Computed values

| Formula | Symmetry | System | Theory | Result | observed |
|---|---|---|---|---|---|
| Mg6Y6PdPtAg2Al2 | P-6 | - | HSEsol | density of states within about 0.4 eV of the Fermi level 0.516 states/eV per atom | - |
| D022 tantalum trialuminide | I4/mmm, #139 | - | WC | density of states within about 0.4 eV of the Fermi level 0.183 states/eV per atom | - |
| rhombohedral As3GeTe3Y8 | R-3m, #166 | H_i (q = 0) defect, 30-atom cell | MS1 | density of states within about 0.4 eV of the Fermi level 0.383 states/eV per atom | - |
| tetragonal Mn2Nb3Ru6Ta | I4mm, #107 | - | PBEsol | density of states within about 0.4 eV of the Fermi level 0.736 states/eV per atom; spin polarisation near the Fermi level 13.59 %; largest spin moment on one atom 3.529 μB; energy of mixing from Ta2MnRu3 and Nb2MnRu3 in the P4/mmm structure -0.101 meV/atom | - |
| cubic BiPtSe | P213, #198 | - | vdW-DF-cx | density of states within about 0.4 eV of the Fermi level 0.435 states/eV per atom | - |
| monoclinic PPt3Y | Pm, #6 | Y_i (q = 0) defect, 30-atom cell | PBEsol | density of states within about 0.4 eV of the Fermi level 0.399 states/eV per atom | - |
| monoclinic Fe11Si | C2/m, #12 | Os_Fe defect (site 1 of 5), 1 in 33 | r²SCAN | density of states within about 0.4 eV of the Fermi level 0.609 states/eV per atom; spin polarisation near the Fermi level -36.55 %; net spin moment of the cell 83.34 μB; largest spin moment on one atom 2.829 μB | - |
| monoclinic Fe3S4 (iron(II,III) sulfide) | C2/m, #12 | - | BLYP | density of states within about 0.4 eV of the Fermi level 0.899 states/eV per atom; spin polarisation near the Fermi level -34.19 %; largest spin moment on one atom 1.693 μB | Fe3S4 (Fd-3m): ordered moment = 3 μB (for Fe, 10 K, neutron powder diffraction) |